Calculated properties

## Ti$_{2}$PdNi$_{3}$Al$_{2}$ in #156, -1% strain applied along the [1$\bar{1}$00] axis
DFT (PBEsol) results
volume per atom: 13.5 A^3/atom

## C$_{16}$H$_{12}$N$_{8}$Se$_{2}$ in #2
r2SCAN+D3(BJ)-ATM results
volume per atom: 10.6 A^3/atom

## CaYSe$_{2}$ in #166
DFT (PBEsol) results
volume per atom: 23.9 A^3/atom

## Sr4Ni3As in Pmm2
DFT (PBEsol) results
volume per atom: 25.3 A^3/atom

## wurtzite gallium monophosphide, pressure: 2 GPa
GFN1-xTB (tight binding) results
volume per atom: 21.9 A^3/atom
experiment: GaP (F-43m) at ambient pressure: volume 20.24 Å³/atom (diffraction)

## FeCoPd$_{4}$ in #11
r2SCAN meta-GGA results
volume per atom: 14.0 A^3/atom

## Ta$_{2}$Nb$_{4}$As$_{3}$Bi$_{3}$ in #8
DFT (PBEsol) results
volume per atom: 19.7 A^3/atom

## RuZrNbN$_{2}$ in #160
r2SCAN meta-GGA results
volume per atom: 12.5 A^3/atom

## Mn$_{5}$Ni in #38, +3% strain applied along the [010] axis
SevenNet-0 (machine-learned potential) results
volume per atom: 11.1 A^3/atom

## W3Se4STe in Cm
GFN1-xTB (tight binding) results
remark: doubtful: it relaxed to a cell whose proportions differ from the given one's by over 8%
volume per atom: 18.5 A^3/atom

## Ti$_{2}$Cr$_{2}$CN$_{3}$ in #35, +1% strain applied along the [001] axis
DFT (PBEsol) results
volume per atom: 9.0 A^3/atom

## ZrSnSe$_{2}$Te$_{2}$ in #164
r2SCAN+rVV10 results
volume per atom: 28.5 A^3/atom